Simulation summary

N3TaW2 in Amm2; LAK; calculated band gap: 0.0 eV
Si2TaTi in Cmmm; r2SCAN meta-GGA; formation enthalpy: -0.4 eV/atom
O16SrTa4V2 in Amm2; r2SCAN meta-GGA; largest single-site spin moment (m_max): 0.000 μ_B
α-quartz silica in P3221; DFT-LDA; energy relative to the C2221 phase: -29.09 meV/atom
tetramanganese nitride in Pm-3m; DFT (PBE) (remark: doubtful); net magnetization: 0.3 μB/atom; vs observed: saturation moment per atom = 0.2 μB
Al2As3P3Sb4 in P3m1; DFT (PBE); average volume per atom: 31 Å³/atom
tungsten diselenide, two-dimensional crystal, on the lattice of WS2; HSE06@PBE; conduction band minimum below the vacuum level: 3.2 eV
B1 hafnium nitride; DFT (PBE); elastic stiffness constant C44: 126.1 GPa; Hill-averaged Poisson ratio: 0.249; longitudinal sound speed in the polycrystalline material: 5.935 km/s; polycrystalline transverse sound velocity: 3.431 km/s; Debye temperature from elastic constants: 501.3 K; vs observed: C44 = 150 GPa (295 K, neutron scattering), Poisson's ratio = 0.25 (cubic), Debye temperature = 421 K (B1, calorimetric, computed per mole of metal atoms, not per mole of all atoms, low-temperature specific heat)
dhcp aluminum, +2.25% shear strain between [1-100] and [11-20]; EAM (force field); total energy per atom referenced to zero strain: 0.934 meV/atom; shear stress: 0.797 GPa
HfO8Ti2Zr in I-4; HSE06 hybrid DFT; calculated band gap: 4.8 eV
PbSrZr2O6 in Cmmm; WC; average volume per atom: 14 Å³/atom
gallium(II) sulfide in P63mc; r²SCAN+rVV10; hole conductivity effective mass (directional harmonic mean): 0.426 m_0
I-AuBr in I41/amd; r²SCAN+D3(BJ); average volume per atom: 28 Å³/atom; vs observed: volume = 27.85 Å³/atom (diffraction)
ordered Hf0.5Zr0.5O2 in Cmmm; DFT (PBEsol); lattice parameter a: 6.827 Å; unit-cell edge length b: 6.842 Å; lattice parameter c: 3.220 Å; volumetric mass density: 7.368 g/cm³; average nearest-neighbor distance: 2.080 Å; shortest Hf nearest-neighbour distance: 2.074 Å
GeO4Ti in F-43m; MACE-MPA-0+D3(BJ) (machine-learned potential); average volume per atom: 23 Å³/atom
N3TaTiW in Pm; r²SCAN+rVV10 (remark: doubtful: it includes the strain energy of another functional's geometry); formation enthalpy: -1.3 eV/atom
ordered Ge0.75Si1.25C in Pm, +1.6% biaxial strain in the (100) plane, other dimensions held; DFT-LDA; DOS within ~0.4 eV of E_F: 0.172 states/eV per atom
Be2ClN2Y in P-6m2, +1.6% biaxial strain in the (0001) plane, other dimensions held; DFT-LDA (remark: doubtful); hole conductivity effective mass (directional harmonic mean): 1.356 m_0
ordered Ge0.75Si0.25 in Cm, +1.5% biaxial strain in the (001) plane; PET-MAD-S 1.6 (machine-learned potential); total energy per atom referenced to zero strain: 3.942 meV/atom; average in-plane stress (tensile positive): 1.887 GPa
Y2Cr5Ga9 in I4/mmm; DFT (PBE); average volume per atom: 16 Å³/atom
Ag3Fe3Sb2 in P4mm; DFT (PBE); net magnetization: 0.9 μB/atom
SnSSe, sheet, -1.6% biaxial strain in its plane; HSE06 hybrid DFT; calculated lowest direct bandgap: 2.224 eV
tin(II) iodide, two-dimensional crystal; PET-OMat-S (machine-learned potential); average in-plane Young's modulus of the sheet: 14.18 N/m
CGeSi2 in P-4m2, +1% biaxial strain in the (001) plane; DFT (PBE) (remark: without LO-TO splitting); top zone-centre optical mode: 598 cm-1
Au2Cu2In3Sn in Pmm2, -1% biaxial strain in the (010) plane; r2SCAN meta-GGA (remark: doubtful); DOS within ~0.2 eV of E_F: 0.314 states/eV per atom; total energy per atom referenced to zero strain: 0.707 meV/atom
cesium hexafluorosilicate in Fm-3m, on the lattice of Tl2SiF6; SCAN; CBM effective mass: 0.50 m_0
Li7SnV in Cmmm; DFT (PBE); net magnetization: 0.0 μB/atom
MoReS4 in Cm; optB88-vdW; DOS within ~0.2 eV of E_F: 0.504 states/eV per atom
HfO4Sn in Cmmm, +4.5% shear strain between [010] and [001]; HSE06@PBE; calculated lowest direct bandgap: 4.165 eV
polar orthorhombic zirconia; HSE06@PBE; calculated lowest direct bandgap: 6.038 eV; vs observed: ZrO2 (monoclinic, P21/c): smallest direct gap = 5.3 eV (electron energy loss spectroscopy)
6H-zinc selenide, -1.5% uniaxial strain along [1-100]; RPBE; hole conductivity effective mass (directional harmonic mean): 0.285 m_0; vs observed: unstrained ZnSe (zincblende, F-43m): hole mass = 0.6 m_e
O6Pb2ReTi in Fm-3m; MACE-MPA-0 (machine-learned potential); formation enthalpy: -1.9 eV/atom